GGA-PBEsol run on NiTi2O5 (Cmcm, #63) finished: electron effective mass = 2.03 m_0
vdW-DF3-opt2 run on Ge2ZrF8 (C2/m, #12), free-standing 2D crystal, 3 monolayers finished: EA = 2.81 eV
SevenNet-0 (machine-learned potential) run on Sr2OTe (Cmcm, #63), substitutional Sb on the Te site, 1/8 substitution finished: energy of substitution = 1.75 eV
GGA-PBEsol run on Mg3IrCu2 (P-3m1), (10-10) surface, 3.8 Å film (remark: doubtful) finished: density of states N(E) averaged over approximately EF ± 0.2 eV = 0.334 states/eV per atom
r2SCAN+rVV10 run on (10-10) Hf2Ni4ZnGa surface (P-3m1, #164), film thickness 10.5 Å finished: density of states N(E) averaged over approximately EF ± 0.2 eV = 0.549 states/eV per atom
GGA-PBEsol run on W4C3 (R-3m), (11-20) surface, 4.5 Å film finished: density of states N(E) averaged over approximately EF ± 0.2 eV = 0.664 states/eV per atom
LDA run on PdZrMoSe6 (Cm, #8), neutral Se monovacancy (site 5 of 6), 27-site supercell, all Δμ = 0 relative to the elemental phases (remark: doubtful: it includes the strain energy of another functional's geometry) finished: formation enthalpy = 2.18 eV
r²SCAN run on Zn3Se2Te (P3m1, #156), neutral H interstitial, periodic cell with 48 atoms finished: maximum displacement of a host atom from its unrelaxed position = 0.324 angstrom
HSE run on (10-10) GaAl2As3 surface (P63mc, #186), film thickness 6.9 Å finished: EA = 3.65 eV
r²SCAN run on BeCd2Zn5Te8 (R3m, #160), neutral Zn monovacancy (site 5 of 5), 48-site supercell, all Δμ = 0 relative to the elemental phases finished: formation enthalpy = 2.62 eV
GGA-PBEsol run on V3WAl2C2 (P3m1) finished: ΔHf = -0.47 eV per atom
HSE run on AuAg4In7 (Amm2, #38) finished: density of states N(E) averaged over approximately EF ± 0.4 eV = 0.325 states/eV per atom
WC run on Ni2Se3S, free-standing 2D crystal finished: EA = 5.04 eV
r2SCAN+SOC run on HfTiCo2Cu2Al2 (P-4m2, #115) finished: density of states N(E) averaged over approximately EF ± 0.4 eV = 0.679 states/eV per atom
DD-r2SCANH run on perovskite CaSnO3, substitutional Bi on the Sn site, 1/8 substitution finished: calculated widest gap in the density of states around EF = 2.143 eV, calculated energy separation between the highest filled and lowest empty states = 1.743 eV, total spin moment ms of the cell = 1 μB, largest local spin magnetic moment μ_spin = 0.182 μB; vs observed: undoped CaSnO3 (Pnma): band gap 4.6 eV (powder, diffuse reflectance)
r2SCAN+rVV10 run on (001) Co2Pt3Ni4 surface (C2/m, #12), film thickness 11.1 Å finished: density of states N(E) averaged over approximately EF ± 0.2 eV = 0.933 states/eV per atom, spin polarization near the Fermi level = -69.18 %, largest local spin magnetic moment μ_spin = 2.156 μB
r2SCAN+D3(BJ) run on VCdI4 (C2/m, #12), free-standing 2D crystal, 1L finished: total magnetic moment per atom = 0.50 Bohr magnetons per atom
r2SCAN+SOC run on TaSn2Se6, free-standing 2D crystal finished: density of states N(E) averaged over approximately EF ± 0.4 eV = 0.235 states/eV per atom
LDA run on In5PAs3Sb (C2) finished: calculated energy separation between the highest filled and lowest empty states = 0.000 eV
vdW-DF run on (101) Sc3RhCo2 surface (P4/mmm, #123), film thickness 11.8 Å finished: electron work function = 2.86 eV
GGA-PBEsol run on Hf2WTiO8 (Immm, #71) finished: total magnetic moment per atom = 0.16 Bohr magnetons per atom
HSE run on (100) FrAuSe surface (Cmcm, #63), film thickness 3.6 Å finished: calculated electronic band gap = 2.10 eV
MS-B86bl run on Rh3S8 (R-3), P substituting for S (4-fold site), 1 in 24 (remark: doubtful: it includes the strain energy of another functional's geometry) finished: energy of substitution = -1.43 eV
r²SCAN run on (110) MgC2 surface (P42/mnm, #136), film thickness 5.5 Å finished: specific surface energy = 0.79 J m-2
HSE run on Y2ScAg (P4/mmm, #123) finished: density of states N(E) averaged over approximately EF ± 0.2 eV = 1.141 states/eV per atom, mean magnitude of the group velocity on the Fermi surface = 2.727 10⁵ m/s
HSE run on (010) Ba2RuO2Se2 surface (C2/m, #12), film thickness 6.0 Å finished: calculated electronic band gap = 0.00 eV
r2SCAN+SOC run on Sr2In2Bi2As (C2/m), Pb substituting for Bi, 1 in 8 finished: density of states N(E) averaged over approximately EF ± 0.4 eV = 0.314 states/eV per atom
r²SCAN run on (010) KCNSe surface (Pbcm, #57), film thickness 6.7 Å finished: mean NN distance = 1.730 angstrom, film thickness (nucleus to nucleus) = 5.885 angstrom, minimum nearest-neighbour distance = 1.176 angstrom
HSE run on Hg3Zn3SeS3Te2 (Cm, #8) finished: mean atomic volume = 26.4 A^3/atom
GGA-PBEsol run on Fe9Al7In5 (P1, #1) finished: total magnetic moment per atom = 0.81 Bohr magnetons per atom
WC run on (110) CuV2O6 surface (P-1, #2), film thickness 9.6 Å finished: EA = 7.46 eV
DD-r2SCANH run on cubic perovskite SrSiO3 finished: calculated widest gap in the density of states around EF = 6.251 eV, calculated energy separation between the highest filled and lowest empty states = 6.251 eV